[LC-ωPBE] C40 CrSi2 (P6222, No. 180), at 10 GPa: calculated bandgap energy = 5.9 eV; vs experiment: CrSi2 (hexagonal C40, P6222) at ambient pressure: band gap 0.4 eV (quoted from earlier experiments)
[DFT-PBEsol] cubic HfCo3B (Pm-3m, No. 221): cell volume per atom = 11 Å³ per atom
[HSE06+D3(BJ)] trigonal Hf2SnS2Se4 (P3m1, No. 156), +1.5% isotropic strain within the (0001) plane: calculated smallest direct gap = 2.093 eV, elastic strain energy = 4.915 meV/atom, half-trace of the in-plane stress tensor (compression negative) = 2.308 GPa
[DFT (LDA)] tetragonal Ag2CuSnS4 (I-4, No. 82): cell volume per atom = 21 Å³ per atom